Computed values

MgCdS2 in R3m, (11-20) surface, 6.1 Å film / DFT-LDA / calculated minimum direct band gap 2.246 eV
SrCa2AsBr3 in P4/mmm, #123 / WC / m_h* (harmonic average over directions) 0.324 m_e
Zr2GeSiO8 in I-4, #82, substitutional Ta impurity at the Zr site (TaZr) (site 1 of 2), substituted fraction x = 1/4 / DFT (PBEsol) / calculated largest gap near E_F 3.392 eV / calculated gap between the highest occupied and lowest unoccupied levels 0.276 eV
(110) SnSSe surface in Imma, #74, slab thickness = 8.0 Å / DFT (r2SCAN) / conduction band minimum below the vacuum level 5.0 eV
Al6P2As3Sb in Cm, (010) surface, 6.1 Å film / DFT (r2SCAN) / IP 5.5 eV
(11-20) TiWN surface in P3m1, #156, slab thickness = 4.5 Å / DFT (PBEsol) / mean density of states in a window of roughly ±0.2 eV centred on E_F 0.662 states/eV per atom
C40 NbSi2 in P6422, (0001) surface, 11.0 Å film / RPBE / mean density of states in a window of roughly ±0.2 eV centred on E_F 0.790 states/eV per atom
HfSeTe in P3m1, #156, ultrathin sheet, number of layers: 3 / PBE+D3(BJ) / mean nearest-neighbour (NN) spacing 2.737 Å / distance between the outermost atomic planes 16.15 Å / average layer-to-layer distance 6.385 Å
Ga5AlN6 in Cm, #8, substitutional Zn impurity at the Ga site (ZnGa) (site 3 of 5), Zn doping level: 10% / revPBE+D3 (remark: doubtful) / total magnetic moment per cell 0.112 μB / highest spin moment of any atom 0.031 μB
ZrTa5C6 in P-3m1, neutral C vacancy (site 1 of 3), 48-atom cell, from the pure elements / DFT (r2SCAN) / formation energy 0.9 eV
ilmenite NiTiO3 in R-3 / AM05 / highest spin moment of any atom 1.479 μB [experimental value: ordered moment = 2.2 μB (trigonal, for Ni, 4.2 K)]
Al2PAs in R3m, (11-20) surface, 5.9 Å film / PBE+D3(BJ) / calculated band gap 0.3 eV
Ga2TeSe, ultrathin sheet / DFT-LDA (remark: doubtful) / conduction band minimum below the vacuum level 4.2 eV
(100) CoCu2 surface in C2/m, #12, slab thickness = 18.4 Å / DFT (PBEsol) / mean density of states in a window of roughly ±0.2 eV centred on E_F 0.985 states/eV per atom / spin polarization near the Fermi level -62.20 % / highest spin moment of any atom 1.574 μB
1T-SnSe2 in P-3m1, #164 / vdW-DF-cx / volume per atom 26 Å3/atom [experimental value: volume = 25.74 Å³/atom (diffraction)]
2H-WSSe, ultrathin sheet, 1L / DFT-LDA / cleavage energy E_cl 0.2 J m-2
NaTl-type LiCd in Fd-3m, Hg substituting for Cd, 12.5% Hg / PW91 / mean density of states in a window of roughly ±0.4 eV centred on E_F 0.313 states/eV per atom
(11-20) BaCd2SbBi surface in P3m1, #156, slab thickness = 7.4 Å / revPBE / IP 3.3 eV
PtNiGeSi in P21/m, (010) surface, 7.1 Å film / optB88-vdW (remark: doubtful: it includes the strain energy of another functional's geometry) / γ_surf 1.6 J m-2
cubic BaSnO3 in Pm-3m, Sr substituting for Ba, 1 in 8 / DFT (PBEsol) (remark: doubtful) / ΔE_sub 0.2 eV
As2S3 in C2/m, #12, substitutional Se impurity at the As site (SeAs) (6-fold site), substituted fraction x = 1/12 / DFT-LDA / calculated largest gap near E_F 0.520 eV / calculated gap between the highest occupied and lowest unoccupied levels 0.000 eV [experimental value: undoped As2S3 (amorphous): optical gap = 2.35 eV]
In2AlAs2Sb in Imm2, #44 / DFT (PBE) (remark: doubtful: the gap is so narrow that the bands may be crossed or inverted) / calculated band gap 0.1 eV
V2N in I4_1/amd, #141 / PET-MAD-S 1.6 (machine-learned potential) / K_0 241 GPa
TiSn3S7Se in Cm, #8, neutral Sn monovacancy (VSn) (next to 6 S), 24-site supercell / PBEsol0 / calculated largest gap near E_F 2.152 eV / calculated gap between the highest occupied and lowest unoccupied levels 2.152 eV